Computed values

We ran HSE06 on a two-dimensional crystal of scandium sesquitelluride (Sc2Te3) and found that its E_vac − E_VBM is 5.61 eV. We ran r2SCAN on ThOs2B2 (Fddd) (+1.5% biaxial strain in the (010) plane, other dimensions held) (remark: without LO-TO splitting) and found that its ω_max(Γ) is 757 1/cm. When ordered ZnS0.75Se0.25 (No. 156) (pressurized to 1.5 GPa) is calculated with PBEsol (remark: without LO-TO splitting), the ω_max(Γ) is 343 1/cm. When Al6AuLa2Pt (No. 8) is calculated with PBEsol, the cell volume per atom is 20.3 Å³/atom. When Au2Y (No. 191) (pressurized to 3 GPa) is calculated with MACE-MPA-0 (machine-learned potential), the cell volume per atom is 21.5 Å³/atom. When CdHgSeTe (No. 123) is calculated with PBEsol, the enthalpy of formation is -0.20 eV atom⁻¹. When Li2NbO6Ta (No. 5) is calculated with LAK (remark: doubtful: it includes the strain energy of another functional's geometry), the enthalpy of formation is -2.90 eV atom⁻¹. We ran LDA on alpha-elemental tin (No. 227) and found that its cell volume per atom is 33.0 Å³/atom. Experimentally, it has a volume of 34.19 Å³/atom (diffraction). We ran PBEsol on PdSi4Ti3 (No. 47) (pressurized to 16 GPa) and found that its density of electronic states g(E) within roughly 0.2 eV on either side of the Fermi level is 0.597 states/eV per atom. We ran revTPSS on LaLu2O6Y (No. 6) and found that its cell volume per atom is 13.3 Å³/atom. We ran MACE-MPA-0 (machine-learned potential) on Cu5Mg3O8 (No. 6) and found that its shear modulus (VRH average) is 22.98 GPa, its polycrystalline Young's modulus (Hill) is 64.79 GPa, its νH is 0.410, its longitudinal wave velocity of the polycrystalline aggregate is 5.767 km/s, its polycrystalline shear wave velocity is 2.252 km/s and its ΘD (elastic) is 333.1 K. When B4MnNb (No. 47) is calculated with LDA (remark: doubtful: it includes the strain energy of another functional's geometry), the enthalpy of formation is -0.45 eV atom⁻¹. We ran PBE on fcc elemental iron (No. 225) (remark: not the ground state; doubtful) and found that its C44 is 183.3 GPa. Measurements on it find a C44 of 77 GPa (γ (fcc), single crystal, 1428 K, adiabatic, approximate). We ran PBE on La2MoN6W (No. 25) and found that its cell length a is 3.893 Å, its unit-cell parameter b is 7.789 Å, its c is 4.586 Å, its density is 7.661 g cm⁻³, its mean distance to the closest neighbouring atom is 2.019 Å and its minimum first-shell distance around Mo is 1.772 Å. We ran PBEsol on BaO6SrZr2 (No. 38) (+1.2% isotropic strain within the (001) plane) and found that its distance from Zr to its farthest first-shell neighbor is 2.126 Å and its out-of-plane strain normal to (001) is -0.920 %. When CuMnO2 (No. 2) (+3% axial strain along [001] at fixed cross-section) is calculated with PBE (remark: doubtful), the electron band mass is 1.00 m0. When Cu2Ni6PdSn3 (No. 164) is calculated with PBEsol, the lowest ω_opt(Γ) (< 0 if imaginary) is 50.55 1/cm. When BiCl6K2Rb (No. 225) is calculated with r2SCAN, the density is 2.559 g cm⁻³, the mean distance to the closest neighbouring atom is 3.005 Å, the cell length a is 11.50 Å and the average nearest-neighbor distance at the 2-coordinate Cl site is 2.874 Å. When La2ScAl3O9 (Cmmm) is calculated with MACE-MPA-0 (machine-learned potential), the lowest ω_opt(Γ) (< 0 if imaginary) is -264.1 1/cm. We ran AM05 on a two-dimensional crystal of Br4NaSb (using the AgSbBr4 cell parameters) and found that its electron band mass is 0.49 m0. When PbCuOS (Pmmm) is calculated with MACE-MPA-0 (machine-learned potential), the enthalpy of formation is -0.38 eV atom⁻¹. We ran r2SCAN on PtCu4 (R-3m) (+1% biaxial strain in the (0001) plane) and found that its cell length a is 2.662 Å, its c is 30.99 Å, its density is 11.77 g cm⁻³, its mean distance to the closest neighbouring atom is 2.537 Å, its minimum first-shell distance around Cu is 2.505 Å and its distance from Cu to its farthest first-shell neighbor is 2.673 Å. When ordered AlP0.5As0.5 (No. 9) is calculated with PET-OMAD-S (machine-learned potential), the shear modulus (VRH average) is 38.86 GPa, the polycrystalline Young's modulus (Hill) is 99.55 GPa, the highest Gamma-point phonon wavenumber of the calculated cell is 422.5 1/cm and the energy relative to the Cm ordering is -0.017 meV per atom. We ran PBE on germanium oxide (GeO2) (No. 119) (+1% isotropic strain within the (100) plane) and found that its energy difference ΔE with respect to the unstrained lattice is 0.342 meV per atom and its mean biaxial stress (tension positive) is 0.443 GPa. We ran PBE on LiO6RbTa2 (No. 25) (uniaxial strain ε = -1% along [100]) (remark: doubtful) and found that its mh* (harmonic average over directions) is 1.728 m0. When aluminium niobate (AlNbO4) (No. 115) is calculated with PBE, the cell length a is 3.403 Å, the c is 5.219 Å, the density is 5.052 g cm⁻³, the mean distance to the closest neighbouring atom is 1.909 Å, the minimum first-shell distance around O is 1.907 Å and the distance from O to its farthest first-shell neighbor is 1.911 Å. When As2Cl2CrTa (No. 187) is calculated with LDA, the calculated band gap is 0.00 eV. When NaO2Sc (No. 141) is calculated with r2SCAN0, the calculated direct band gap is 6.462 eV. When ordered Ga0.625Al0.375N (No. 156) (uniaxial strain ε = +1% along [1-100]) is calculated with PBEsol, the mh* (harmonic average over directions) is 0.676 m0, the energy difference ΔE with respect to the unstrained lattice is 0.990 meV per atom and the σ_uniaxial (tensile > 0) is 2.998 GPa. When CuAu-I Al0.5In0.5As (+1.6% axial strain along [110] at fixed cross-section) is calculated with PBEsol, the electron band mass is 0.05 m0. We ran PBE on CrTaO4 (Cmmm) (-2% biaxial strain in the (001) plane) and found that its net magnetic moment μ is 0.50 Bohr magnetons per atom. We ran PBE on a two-dimensional crystal of carbon (C) and found that its electron work function is 4.25 eV.